HSE06 predicts that Lu<sub>2</sub>MgO<sub>6</sub>Si (I4/m) has a cell volume per atom of 10.0 Å³/atom. PET-OMAD-S (machine-learned potential) predicts that Pd<sub>3</sub>Sn (Pmmn) has a cell volume per atom of 15.7 Å³/atom. In the lab, Pd3Sn (Pm-3m) shows a volume of 15.71 Å³/atom (diffraction). PET-MAD-S 1.6 (machine-learned potential) predicts that Ba<sub>2</sub>GaNbO<sub>6</sub> (Fm-3m) has a cell volume per atom of 13.1 Å³/atom. r²SCAN+rVV10 predicts that HfNiRuSi<sub>2</sub> (I-4m2) has a cell volume per atom of 14.2 Å³/atom. r²SCAN+rVV10 predicts that B<sub>2</sub>Br<sub>2</sub>O<sub>3</sub>Sn (P31m) has a cell volume per atom of 16.4 Å³/atom. r²SCAN gives NaPSSe<sub>2</sub> (Immm) a cell volume per atom of 27.5 Å³/atom. PET-OMat-S (machine-learned potential) predicts that WNb3Si3Ge (Pm) has a cell volume per atom of 16.3 Å³/atom. WC gives NbTa<sub>2</sub>W<sub>5</sub> (I4/mmm) a cell volume per atom of 16.4 Å³/atom. LDA predicts that Co<sub>2</sub>FeGa (P4/mmm) has a cell volume per atom of 10.8 Å³/atom. In experiments on Co2FeGa (Fm-3m), the volume is 11.80 Å³/atom (diffraction). r²SCAN predicts that Ba4Tl3InBiAs3 (Cm) has a cell volume per atom of 35.6 Å³/atom. SCAN predicts that Mo<sub>2</sub>Ta<sub>3</sub>W (P4/mmm) has a cell volume per atom of 16.4 Å³/atom. r²SCAN predicts that In2GaAlSe4 (C2) (+1.5% biaxial strain in the (001) plane) has a cell volume per atom of 28.5 Å³/atom. r²SCAN predicts that B5N3As2 (Imm2) has a cell volume per atom of 8.7 Å³/atom. GGA-PBEsol gives Al2PSb (I-42d) a cell volume per atom of 24.4 Å³/atom. MS-PBEl predicts that CaHfMgN<sub>4</sub>Zr (P2/m) has a cell volume per atom of 12.5 Å³/atom. HSE06 gives GdNaSe<sub>2</sub> (R-3m) a cell volume per atom of 26.3 Å³/atom.